Within DFT (r2SCAN), HgMg3TeSe3 (R3m) is found to have an average electronic part of the relative permittivity of 5.668 and a n$_{avg}$ (long-wavelength limit, mean over directions) of 2.381.
Within PET-MAD-S 1.6 (machine-learned potential), Ge3Si6C (Cm) is found to have an atomic volume of 19 Å3/atom.
Within vdW-DF3-opt2, AlGa$_{2}$PSb$_{2}$ (#156) (+1% (10$\bar{1}$0) biaxial strain) is found to have a DOS within ~0.2 eV of E$_{F}$ of 0.048 states/eV per atom.
Within vdW-DF2, MgCdGe2As4 (I-4) is found to have a formation energy from the elements of -0.2 eV/atom.
SrGeTeO6 (P312) (on the lattice of SrSnTeO6) was studied in B3LYP, where its calculated lowest direct band-gap energy E$_{dir}$ equals 4.418 eV.
Within r2SCAN+D3(BJ), Hg$_{5}$CdS$_{4}$Se$_{2}$ (#1) is found to have an electron band mass of 0.45 m_e.
Within DFT (PBEsol), Mg2SeS (P3m1) (3 + 3 superlattice) is found to have an atomic volume of 24 Å3/atom.
Within rVV10, ordered Mo$_{0.5}$W$_{0.5}$SeTe (#156) is found to have a lowest Γ-point phonon frequency excluding acoustic modes (imaginary reported as negative) of 21.70 cm^-1.
ordered In$_{0.2}$Al$_{0.8}$P (#160) was studied in BLYP+D3(BJ), where its orientationally averaged effective hole mass (harmonic average) equals 0.379 m_e.
Within DFT (r2SCAN), ordered Mg$_{0.5}$Zn$_{0.5}$Te (#26) is found to have an atomic volume of 31 Å3/atom.
Sc3RhNi2 (P4/mmm) was studied in DFT (PBEsol), where its B$_{0}$ equals 129 GPa.
Within DFT (PBEsol), ordered Cd$_{0.5}$Zn$_{0.5}$S (#160) (ε_[0001] = -2.4%, uniaxial) is found to have a lowest Γ-point phonon frequency excluding acoustic modes (imaginary reported as negative) of 49.83 cm^-1.
Within hybrid DFT (HSE06), rhombohedral barium bismuthate is found to have an atomic volume of 16 Å3/atom. In the lab, it shows a volume of 16.52 Å³/atom (diffraction).
Within DFT (r2SCAN), Y2ZnTiO6 (R-3) (remark: without LO-TO splitting) is found to have a highest optical phonon frequency at Γ of 728 cm^-1.
ordered ZrMo$_{0.5}$W$_{0.5}$Ge$_{2}$Si$_{2}$ (#21) was studied in vdW-DF3-opt2, where its atomic volume equals 16 Å3/atom.
ordered Si$_{0.4375}$Ge$_{0.5625}$ (#156) was studied in HISS, where its calculated band-gap energy equals 1.0 eV.
Rh$_{3}$ScB$_{2}$ (#191) (+4.5% [0001]/[1$\bar{1}$00] shear strain) was studied in PET-OMAD-S (machine-learned potential), where its strain energy equals 8.484 meV/atom and its tangential stress equals 4.921 GPa.
Within AM05, ScLaNa$_{2}$SeS$_{3}$ (#6) (remark: doubtful) is found to have an electron band mass of 0.66 m_e.
Within vdW-DF3-opt2, strontium peroxide (SrO$_{2}$) (#71) is found to have an atomic volume of 15 Å3/atom. Experimentally, SrO2 (I4/mmm) has a volume of 13.76 Å³/atom (diffraction).
ordered In$_{0.75}$Ga$_{0.25}$N (#215) was studied in DFT (PBEsol), where its G$_{H}$ equals 62.10 GPa, its VRH-averaged elastic modulus E equals 163.1 GPa, its frequency of the highest optical mode at Γ in the computed cell equals 596.0 cm^-1, its energy relative to the composition-weighted average of GaN and InN in their F$\bar{4}$3m forms equals 30.02 meV/atom, its VRH Poisson's ratio equals 0.313 and its Vickers hardness (empirical model) equals 9.377 GPa.
Hf$_{3}$Si$_{5}$ (#189) was studied in DFT (r2SCAN), where its atomic volume equals 16 Å3/atom.
Within OFR2, Ta2Nb2Pt (Cm) is found to have an atomic volume of 17 Å3/atom.
Within DFT (PBEsol), Mn8FeCoGa2 (P-1) (remark: doubtful) is found to have a calculated density of 8.606 g/cm^3, an average distance from each atom to its closest neighbor of 2.408 angstrom, a unit cell dimension a of 4.364 angstrom, a cell length b of 5.490 angstrom, a unit cell dimension c of 6.139 angstrom and a mean interatomic distance between iron and its 12 nearest neighbouring atoms of 2.484 angstrom.
TaCuAg (P4/nmm) was studied in DFT (PBEsol), where its resistivity ρ at 300 K equals 16 micro-ohm cm.